Calculations on Ba1 Ca1 O6 Ti2 (No. 123) with HSE06 hybrid DFT yield a calculated direct band gap of 3.466 eV.
Calculations on GaIn2BSb4 (Pm) with PET-OMat-S (machine-learned potential) (remark: without LO-TO splitting) yield a top zone-centre optical mode of 482 cm⁻¹.
With SevenNet-l3i5 (machine-learned potential), we obtain for Ge1 O6 Zr2 (No. 139) a lowest zone-center optical phonon frequency (negative if imaginary) of -212.2 cm⁻¹.
With r2SCAN meta-GGA, we obtain for Zr3HfO8 (P-4m2) (+2.25% biaxial strain in the (001) plane, other dimensions held) a calculated direct band gap of 4.383 eV.
Calculations on Cu1 P1 Te2 (No. 166) with PET-OMat-S (machine-learned potential) yield a lowest zone-center optical phonon frequency (negative if imaginary) of -43.96 cm⁻¹.
Calculations on In1 O2 S2 Sb1 (No. 65) with DFT (PBE) yield a cell length a of 6.761 Å, a b-axis lattice constant of 9.140 Å, a c-axis length of 3.510 Å, a mass per unit volume of 5.095 g cm⁻³ and an average distance from each atom to its closest neighbor of 2.221 Å.
With MS2, we obtain for rock-salt GaAs a calculated band-gap energy of 0.0 eV. Measurements on GaAs (F-43m) find a band gap of 1.43 eV (bulk).
With DFT (PBE), we obtain for wurtzite ZnSe (No. 186) (+2% biaxial strain in (0001), no Poisson relaxation) an average distance from each atom to its closest neighbor of 2.509 Å, a smallest first-neighbour distance of zinc of 2.509 Å and a longest Zn–X distance (X = first-shell neighbor) of 2.521 Å.
With DFT (PBEsol), we obtain for tetragonal BaTiO3 (remark: doubtful) a c-axis length of 4.070 Å. Experiment gives it a = 3.992, c = 4.038 Å (tetragonal perovskite, 300 K, high-resolution XRD).
Calculations on Nb2Mo2Se5S (Pm) (+0.8% biaxial strain in the (001) plane) with DFT (PBE) yield a longest Se–X distance (X = first-shell neighbor) of 3.069 Å and a lattice strain perpendicular to the (001) planes of -0.347 %.
Calculations on Os2 Zr1 (No. 194) (ε_biax = +1.2% in the (0001) plane) with r2SCAN meta-GGA yield a cell length a of 5.262 Å, a c-axis length of 8.481 Å, a mass per unit volume of 15.41 g cm⁻³, an average distance from each atom to its closest neighbor of 2.721 Å, a smallest first-neighbour distance of zirconium of 3.054 Å and a longest Zr–X distance (X = first-shell neighbor) of 3.240 Å. Measurements on unstrained Os2 Zr1 (C14, P63/mmc) find a = 5.19, c = 8.53 Å.
Calculations on TaNb2CN2 (P-6m2) with r2SCAN meta-GGA yield a DOS near EF (about ±0.2 eV) of 0.382 states/eV per atom.
Calculations on Mo1 O6 Sr2 Ti1 (No. 87) (ε_biax = +2% in the (110) plane) with MACE-MPA-0 (machine-learned potential) yield a volume of 13 Å³ per atom.
With DFT (PBEsol), we obtain for InBi (Pmmn) (-1% biaxial strain in the (001) plane) a cell length a of 5.494 Å, a b-axis lattice constant of 6.139 Å, a c-axis length of 3.401 Å, a mass per unit volume of 9.376 g cm⁻³, an average distance from each atom to its closest neighbor of 3.069 Å and a smallest first-neighbour distance of indium of 3.069 Å.
Calculations on As1 Nb1 P1 Ta1 (No. 8) (uniaxial [010] strain of +1.5%) with DFT (PBEsol) yield a calculated band-gap energy of 0.0 eV.
Calculations on RbAgCl2 (P4/mmm) with DFT (PBEsol) (remark: doubtful) yield a directional harmonic mean hole mass ⟨1/mh*⟩⁻¹ of 0.893 m_0.